Within HSE03, a two-dimensional crystal of WS2 [P6_3/mmc] (2 ML) is found to have an electron affinity of 3.8 eV. When WS2 (R3m) is measured, the electron affinity is 3.62 eV (film, 1 layer, inverse photoemission with UPS).